orthorhombic aluminium oxide in #58, phosphorus-on-oxygen substitution (P_O) (2-fold site), 16.7% P-doped by PBEsol → calculated electronic gap between occupied and empty levels 0.000 eV
orthorhombic FeCoB in #46 by PET-OMat-S (machine-learned potential) → Hill shear modulus 122.2 GPa, E_Hill 313.8 GPa, ν_VRH 0.284, longitudinal sound velocity vl (polycrystalline) 7.195 km s⁻¹, transverse elastic wave velocity in the polycrystal 3.949 km s⁻¹, ΘD (elastic) 633.1 K
monoclinic In6Te3Se2S in #8, two-dimensional crystal, 1L by r²SCAN (remark: doubtful: it includes the strain energy of another functional's geometry) → formation energy from the elements -0.54 eV per atom
CuIn2O4 in Fd-3m, neutral O interstitial, 28-atom cell, from the pure elements by PBE → E_form 1.42 eV
ordered Sn0.5Ge0.5TeSe, two-dimensional crystal by PBE → density of states N(E) averaged over approximately EF ± 0.4 eV 0.450 states/eV per atom
LiCl in P63mc by HSE06 → calculated largest Eg near the Fermi energy 7.274 eV, calculated electronic gap between occupied and empty levels 7.274 eV; vs experiment: LiCl (NaCl structure, Fm-3m): band gap 9.5 eV (approximate value)
trigonal Hf3Se5S in #157 by rev-vdW-DF2 → effective mass of electrons 0.46 mₑ
KBiS2 in R-3m by HSEsol → calculated largest Eg near the Fermi energy 2.115 eV, calculated electronic gap between occupied and empty levels 2.115 eV; vs experiment: band gap 1.55 eV (powder, diffuse reflectance)
trigonal Cd3Hg3S3TeSe2 in #157 by PBEsol → unit-cell edge length a 7.416 Å, lattice constant c 6.995 Å, D_calc 6.583 g/cm^3, ⟨dNN⟩ 2.578 Å, minimum interatomic distance 2.529 Å
rhombohedral ScZnAlO4 (11-20) surface in #160, slab thickness = 4.8 Å by PBE (remark: doubtful: it includes the strain energy of another functional's geometry) → surface energy σ 1.42 J/m^2
InBPSb in P3m1, (11-20) surface, 5.8 Å film by PBEsol → surface energy σ 0.59 J/m^2
Mn3Ir in P63/mmc, (0001) surface, 5.9 Å film by r²SCAN (remark: doubtful) → density of states N(E) averaged over approximately EF ± 0.2 eV 1.587 states/eV per atom
orthorhombic CoNi2Cu3 (110) surface in #47, slab thickness = 8.2 Å by PBEsol → calculated energy band gap 0.00 eV
hexagonal Hf3Co3Ge2Si in #174 by RPBE (remark: doubtful) → largest atomic spin magnetic moment 0.252 Bohr magnetons
monoclinic Nb4V2C3N3 (100) surface in #12, slab thickness = 4.6 Å by PBEsol → surface energy σ 2.77 J/m^2
CuPt-ordered Ga2AsSb in R3m, (11-20) surface, 6.3 Å film by PBE (remark: doubtful: it includes the strain energy of another functional's geometry) → surface energy σ 0.46 J/m^2
rhombohedral ordered Ga0.8Al0.2P (11-20) surface in #160, slab thickness = 5.7 Å by revPBE (remark: doubtful: it includes the strain energy of another functional's geometry) → surface energy σ 0.75 J/m^2
triclinic La4Ti5Te3O24 in #1, neutral titanium monovacancy (V_Ti) (site 1 of 5), simulation box of 36 atoms by PBE → average nearest-neighbor outward relaxation at the defect site 0.231 Å, maximum host-atom displacement 0.581 Å
orthorhombic TiNb2CN2 in #44 by PBE → density of states N(E) averaged over approximately EF ± 0.2 eV 0.343 states/eV per atom
tetragonal zirconium oxide by PBEsol (remark: doubtful: it includes the strain energy of another functional's geometry) → formation energy from the elements -3.52 eV per atom; vs experiment: ZrO2 (baddeleyite, P21/c): formation enthalpy -258.2 kcal/mol
Ta3AsP2 in Cm by PBEsol → average nearest-neighbor distance around Ta (CN = 6) 2.547 Å
hexagonal TaVN2 (11-20) surface in #187, slab thickness = 4.3 Å by r²SCAN → workfunction 4.08 eV
cubic Mn2IrGe in #216 by LDA → density of states N(E) averaged over approximately EF ± 0.2 eV 0.758 states/eV per atom, mean magnitude of the group velocity on the Fermi surface 2.054 10⁵ m/s, spin polarisation near the Fermi level 92.49 %, largest atomic spin magnetic moment 2.781 Bohr magnetons
2H-tungsten(IV) selenide, neutral tungsten monovacancy (V_W), simulation box of 24 atoms by PBE+D3(BJ) (remark: doubtful: the moment doesn't fit the electron count, so bands are partly filled on this k-mesh) → total magnetic moment per cell 0.750 Bohr magnetons, largest atomic spin magnetic moment 0.086 Bohr magnetons
orthorhombic lithium zinc antimonide in #36, neutral interstitial zinc (Zn_i), simulation box of 24 atoms by PBE → calculated electronic gap between occupied and empty levels 0.021 eV
rhombohedral ordered Mg0.5Zn0.5O in #166, nitrogen-on-oxygen substitution (N_O), on 1 of 14 sublattice sites by PBEsol → total magnetic moment per cell 1 Bohr magnetons
CdHgS2 in Pmn21, (100) surface, 12.7 Å film by r²SCAN → ⟨dNN⟩ 2.495 Å, slab thickness between the outermost nuclei 10.70 Å, minimum interatomic distance 2.393 Å
stannous oxide, fluorine-on-oxygen substitution (F_O) in a sheet, 25% F-doped by WC → density of states N(E) averaged over approximately EF ± 0.4 eV 0.403 states/eV per atom
orthorhombic Zr2TiC3 in #71 by PBE → density of states N(E) averaged over approximately EF ± 0.4 eV 0.169 states/eV per atom, Drude ħω_p (rms average over x, y and z) 3.228 eV, directionally averaged resistivity–mean free path product 28.90 10⁻¹⁶ Ω m², ZrC–TiC mixing energy (Fm-3m endmembers as reference) 64.01 meV atom⁻¹
TiSnGeSiO8 in P1 by LDA (remark: doubtful: it includes the strain energy of another functional's geometry) → formation energy from the elements -2.38 eV per atom
orthorhombic lead dichloride (100) surface, slab thickness = 11.3 Å by HSE06@PBE → calculated energy band gap 3.87 eV; vs experiment: bulk PbCl2 (orthorhombic, Pnma): band gap 4.86 eV (5 K, from n=1 and n=2 excitons, assumed hydrogenic, exciton series)
PbO in Pmn21, sheet, 4 layers by vdW-DF2 → CBM depth below vacuum 2.76 eV